{"compound": "Cu6In2SnSb", "space_group": "Pmm2", "method": "DFT (PBEsol)", "N(E) within ~0.4 eV of EF [states/eV per atom]": 0.303}
{"compound": "Cd4HgSeTe4", "space_group": "Cm", "system": "(010) surface, 4.5 Å film", "method": "HSE06 hybrid DFT", "calculated E_gap [eV]": 2.5}
{"compound": "CsPSSe2", "space_group": "Immm, No. 71", "system": "substitutional I on the Se site, 1 of 16 replaced", "method": "r2SCAN meta-GGA", "calculated max. energy gap near EF [eV]": 0.781, "calculated energy gap between occupied and unoccupied states [eV]": 0.000}
{"compound": "Mo5W7", "space_group": "Cmmm, No. 65", "method": "v2-sregTM", "N(E) within ~0.4 eV of EF [states/eV per atom]": 0.546}
{"compound": "CuAgBa2", "space_group": "P2_1/m, No. 11", "method": "DFT-LDA", "N(E) within ~0.2 eV of EF [states/eV per atom]": 0.699}
{"compound": "Zr6CN3", "space_group": "C2, No. 5", "method": "r2SCAN meta-GGA", "mean separation ⟨d⟩ between nitrogen and its 6 closest neighbors [Å]": 2.285, "mean separation ⟨d⟩ between carbon and its 6 closest neighbors [Å]": 2.289}
{"compound": "PdAg2F4", "system": "thin film exposing the (010) face, around 9 Å in thickness, indices relative to the ordered structure's axes, outermost F exchanged for Cl", "method": "HSE06 hybrid DFT", "electron affinity (EA) [eV]": 4.0}
{"compound": "ZrOTe", "space_group": "P4/nmm, No. 129", "system": "two-dimensional structure, layer count 1", "method": "rVV10", "electron affinity (EA) [eV]": 4.6}
{"compound": "BaAg2Ge2", "system": "(100) film, about 9 Å thick", "method": "DFT (PBEsol)", "WF [eV]": 3.7}
{"compound": "AgBa4Ge", "space_group": "C2/c, No. 15", "method": "r2SCAN meta-GGA", "minimum nearest-neighbour distance [Å]": 3.359}
{"compound": "spinel V2MgO4", "method": "DFT-LDA", "remark": "not the ground state", "N(E) within ~0.4 eV of EF [states/eV per atom]": 0.689, "spin polarization ratio near the Fermi energy [%]": 66.28, "largest atomic spin magnetic moment [Bohr magnetons]": 1.634, "measured": "ordered moment 0.47 μB (for V, the component along c, at a low temperature, by neutron diffraction, on a single crystal)"}
{"compound": "TlLaI", "space_group": "P-3m1, No. 164", "method": "HSE06+D3", "mean atomic volume [Å³/atom]": 37}
{"compound": "PtU", "space_group": "R-3m, No. 166", "system": "(11-20) face, slab thickness = 7.1 Å", "method": "DFT (PBEsol)", "N(E) within ~0.2 eV of EF [states/eV per atom]": 2.437, "spin polarization ratio near the Fermi energy [%]": 41.39, "largest atomic spin magnetic moment [Bohr magnetons]": 1.784}
{"compound": "Al3In4As2Sb5", "space_group": "Cm, No. 8", "system": "substitutional Pb on the In site (site 3 of 4), 1 of 12 replaced", "method": "DFT (PBEsol)", "substitutional energy [eV]": 1.0}
{"compound": "LaZn2In", "system": "(001) film, about 8 Å thick (on the ordered crystal's own axes), with Sn for the outermost In", "method": "r2SCAN meta-GGA", "N(E) within ~0.2 eV of EF [states/eV per atom]": 0.264}
{"compound": "filled beta-Mn-type Pd2Mo3N", "system": "(0 0 1) face, slab thickness = 6.8 Å", "method": "HSE06 hybrid DFT", "WF [eV]": 4.3}
{"compound": "In3Ca2", "space_group": "Fdd2, No. 43", "system": "(1 0 0) face, slab thickness = 8.1 Å", "method": "MS-PBEl", "WF [eV]": 3.3}
{"compound": "SnZnSc", "space_group": "Pnma, No. 62", "system": "(1 0 0) face, slab thickness = 13.3 Å", "method": "HSE06 hybrid DFT", "calculated E_gap [eV]": 0.0}
{"compound": "TiVMoCo", "space_group": "P4mm", "system": "Al substituting for Co, 1 in 8", "method": "DFT (PBEsol)", "substitutional energy [eV]": -0.1}
{"compound": "Sr2Ag", "space_group": "I4/mcm", "system": "(101) surface, 15.8 Å film", "method": "HSE06 hybrid DFT", "remark": "doubtful", "N(E) within ~0.2 eV of EF [states/eV per atom]": 0.658}
{"compound": "In3Ga5P2Sb6", "space_group": "Pmm2", "method": "Hartree-Fock", "calculated max. energy gap near EF [eV]": 5.528, "calculated energy gap between occupied and unoccupied states [eV]": 5.528}
{"compound": "KFrI2", "space_group": "R-3m, No. 166", "method": "PET-MAD-S 1.6 (machine-learned potential)", "frequency of the lowest Γ-point optical mode (negative values denote imaginary frequencies) [cm-1]": 32.67}
{"compound": "Ge3C4", "space_group": "Cm, No. 8", "method": "HSE06 hybrid DFT", "N(E) within ~0.4 eV of EF [states/eV per atom]": 0.134}
{"compound": "In5AgCa2", "space_group": "I4/mmm, No. 139", "method": "r2SCAN meta-GGA", "a-axis lattice constant [Å]": 6.509, "c lattice constant [Å]": 9.326}
{"compound": "Sn2Pd10TeSe3", "space_group": "Amm2, No. 38", "method": "r2SCAN+D3(BJ)", "N(E) within ~0.4 eV of EF [states/eV per atom]": 0.422, "E_mix (ref. Pd5SnTe2 and Pd5SnSe2, both I4/mmm) [meV per atom]": -0.454}
{"compound": "LaYRu4", "space_group": "F-43m", "system": "Co substituting for Ru, 1 in 16", "method": "r2SCAN meta-GGA", "N(E) within ~0.4 eV of EF [states/eV per atom]": 1.112, "spin polarization ratio near the Fermi energy [%]": -3.68, "largest atomic spin magnetic moment [Bohr magnetons]": 1.791}
{"compound": "Al3Ir2", "space_group": "P-3m1, No. 164", "system": "neutral interstitial Kr, supercell size: 45 atoms", "method": "r2SCAN meta-GGA", "maximum host-atom displacement [Å]": 2.965}
{"compound": "RaB2SnO6", "space_group": "R-3, No. 148", "method": "HSE06 hybrid DFT", "calculated max. energy gap near EF [eV]": 5.500, "calculated energy gap between occupied and unoccupied states [eV]": 5.500}
{"compound": "Co7Mn", "space_group": "Fm-3m, No. 225", "system": "neutral interstitial C, supercell size: 32 atoms", "method": "r2SCAN meta-GGA", "remark": "doubtful", "cell spin magnetic moment [Bohr magnetons]": 62.02}
{"compound": "TiWO4", "space_group": "P2_1, No. 4", "system": "(0 0 1) face, slab thickness = 15.2 Å", "method": "r2SCAN+rVV10", "ionization potential (IP) [eV]": 6.1}
{"compound": "Cu4PtTa", "space_group": "F-43m, No. 216", "system": "substitutional Ni on the Cu site, doped with 6.25% nickel", "method": "r2SCAN meta-GGA", "a-axis lattice constant [Å]": 6.733, "doped-site bond distance d_avg, averaged over the 6 nearest neighbours [Å]": 2.383, "atomic volume change ΔΩ/Ω0 [%]": -0.287}
{"compound": "ordered Ge3.5Si3.5C", "space_group": "P1, No. 1", "system": "substitutional Sn on the Si site (site 2 of 7), 1 of 14 replaced", "method": "PBE0", "calculated max. energy gap near EF [eV]": 0.354, "calculated energy gap between occupied and unoccupied states [eV]": 0.354}